Calculated properties

We ran r²SCAN on tetragonal AgNOF₄ (space group I4/m) and found that its calculated density is 3.52 g/cc, its E_hull (compound itself excluded from the hull) is -53 meV/atom and its E_coh per atom is 2.90 eV/atom.

When rhombohedral PtSe (space group R3̄m) (non-spin-polarized) is calculated with r2SCAN+rVV10, the heat of formation is -0.32 eV/atom.

We ran r²SCAN on orthorhombic LiMoCo₂B₈ (space group Amm2) and found that its heat of formation is -0.18 eV/atom.

We ran r2SCAN with spin-orbit coupling in second variation on tetragonal Rh₂CoSb and found that its orbital magnetic moment of the most magnetic atom (r2SCAN) is 0.096 μB.

We ran r2SCAN+U on kalsilite-type KFeSiO₄ and found that its heat of formation is -2.43 eV/atom.

When tetragonal NaAgF₄ (space group I4/mcm) is calculated with r²SCAN, the volume per atom is 13.1 Å^3/atom. Experimentally, it has a volume of 13.50 Å³/atom (diffraction).

When NiSi9 (space group R-3m) is calculated with r²SCAN, the E_hull (compound itself excluded from the hull) is 22 meV/atom and the DOS at the Fermi level is 0.08 per eV per atom.

We ran r2SCAN+U on tetragonal PrEuTiO₄ (space group P4/nmm) and found that its volume per atom is 18.2 Å^3/atom.

We ran RPBE on γ-CuI (space group F-43m) (compare: mixture) and found that its volume calculated with the RPBE functional is 29.73 Å^3/atom and its formation energy computed using the RPBE functional is -0.128 eV/atom. When it is measured, the volume is 27.74 Å³/atom (diffraction) and the formation enthalpy is -67.8 kJ/mol (298.15 K).

We ran r²SCAN on YRuVO6 (space group P-1) and found that its heat of formation is -2.47 eV/atom.

We ran r²SCAN on cubic YTa₃N₆ (space group Ia3̄) and found that its calculated density is 9.55 g/cc, its E_hull (compound itself excluded from the hull) is 44 meV/atom and its E_coh per atom is 7.06 eV/atom.

We ran r²SCAN on triclinic BaGa₂MoS₆ (space group P1) and found that its volume per atom is 25.4 Å^3/atom.